* Zn2CdSeTe2 in P3m1: LDA calculated energy band gap 0.00 eV
* PbK2Br4 in C2/m: r²SCAN calculated energy band gap 3.37 eV
* MoP in P63/mmc, +2% biaxial strain in (0001), no Poisson relaxation: LDA calculated energy band gap 0.00 eV [experimental value: unstrained MoP (P-6m2): band gap 0 eV (a metal, no gap)]
* Cu3Ag4Co in P3m1, biaxially strained by +0.75% in the (10-10) plane: PBEsol calculated energy band gap 0.00 eV
* HfZr2S2Se4 in P3m1, biaxially strained by +0.75% in the (0001) plane: HSE06 calculated energy band gap 1.10 eV
* 2H delafossite AlAgO2, biaxially strained by +2.4% in the (11-20) plane: HSE06 calculated energy band gap 2.62 eV [experimental value: unstrained AlAgO2 (orthorhombic β, Pna21): band gap 2.95 eV]
* SnMg5STeSe4 in Cm: r²SCAN calculated energy band gap 1.26 eV
* V6ZrHfGe4 in Amm2, biaxially strained by +1.2% in the (001) plane: r²SCAN calculated energy band gap 0.00 eV